DFT (r2SCAN) run on TiSnO4 in P2/c finished: total magnetic moment per atom = 0.00 Bohr magnetons per atom
the study of a defect (r2SCAN, against HSE06's band edges) run on LaInN2 in Pna21, Mg substitutional on In finished: defect formation energy E_f (E_F at midgap, most favorable chemical potentials) = 1.00 eV
DFT (r2SCAN) run on Zn6SnO8 in Fm-3m finished: ΔE_f = -1.54 eV per atom
DFT (r2SCAN) run on V16AlSi14As17 in Cmm2 finished: ΔE_f = -0.42 eV per atom
RPBE run on Sr5Ga2Ge in I4/mcm, (112) surface finished: DFT (RPBE) adsorption energy for C* = 2.80 eV
HSEsol run on Cs7LiPt4Br8Cl16 in P-4m2 finished: total magnetic moment per atom = 0.00 Bohr magnetons per atom
r2SCAN+rVV10 run on YBi2O4Cl in P4/mmm finished: calculated E_g = 1.80 eV [expt.: band gap 2.5 eV (powder, diffuse reflectance)]
r2SCAN+rVV10 run on CoSbS in Pca21 finished: mass density = 7.17 g/cm^3, decomposition energy (negative if stable) = 27 meV/atom, cohesive energy E_c = 4.00 eV per atom [expt.: density 7.02 g/cm³ (willyamite)]
DFT (r2SCAN) run on BaRhPdInPb(101) surface in P4/nmm finished: surface formation energy = 0.83 J/m^2
DFT (r2SCAN) run on Mg2GeSiN4 in Pc finished: total magnetic moment per atom = 0.00 Bohr magnetons per atom
DFT-PBEsol run on Pd3As2Se4 in Pbca finished: calculated E_g = 0.00 eV
r2SCAN+rVV10 run on MgSnN2 in P3m1 finished: mass density = 5.72 g/cm^3, decomposition energy (negative if stable) = 127 meV/atom, cohesive energy E_c = 4.15 eV per atom